First-principles data

r2SCAN+D3(BJ) gives C4H12Br6O4Ta2 (#2) (at a pressure of 1 GPa) an atomic volume of 13.7 Å³/atom. In experiments on C4H12Br6O4Ta2 (P-1) at ambient pressure, the volume is 14.38 Å³/atom (100 K, diffraction).

r²SCAN predicts that ordered Hg0.8Zn0.2Se0.8Te0.2 (#44) has an atomic volume of 29.4 Å³/atom.

r²SCAN predicts that TiMn4Al (#216) (-1.5% biaxial strain parallel to (111)) has an atomic volume of 11.9 Å³/atom.

CHGNet 0.3.0 (machine-learned potential) predicts that NiVO4 (#74) (-2.4% biaxial strain parallel to (001)) has an atomic volume of 10.1 Å³/atom.

GGA-PBEsol predicts that ordered Zn0.4Hg0.6Se0.2Te0.8 (#71) has an atomic volume of 24.6 Å³/atom.

rMS-RPBEl predicts that YMnNi4 (#216) has an atomic volume of 13.7 Å³/atom.

GGA-PBEsol predicts that HfIrCuIn (F-43m) has an atomic volume of 16.4 Å³/atom.

r²SCAN predicts that TiIr4Al3 (#123) has an atomic volume of 13.9 Å³/atom.

r2SCAN+D3(BJ) gives C10H8I2N2Pt (#15) (at a pressure of 1.5 GPa) an atomic volume of 11.7 Å³/atom. Experimentally, C10H8I2N2Pt (C2/c) at ambient pressure has a volume of 13.24 Å³/atom (295 K, diffraction).

GGA-PBEsol gives Zr2GaB (#166) an atomic volume of 17.2 Å³/atom.

SevenNet-0 (machine-learned potential) predicts that Cs2TeO2F4 (I4/mmm) (at 1 GPa) has an atomic volume of 21.7 Å³/atom.

PET-OMAD-S (machine-learned potential) gives CuGa2Te4 (#121) (starting from the I-42m structure) an atomic volume of 28.1 Å³/atom.

rev-vdW-DF2 predicts that InB4N2As3 (R3m) has an atomic volume of 12.7 Å³/atom.

rVV10 predicts that C6H6INO (P21) has an atomic volume of 11.3 Å³/atom.

r2SCAN+D3(BJ) predicts that CS2 (carbon disulfide) (#164) has an atomic volume of 14.1 Å³/atom.

GGA-PBEsol predicts that Pt2Ag (I4/mmm) has an atomic volume of 15.5 Å³/atom.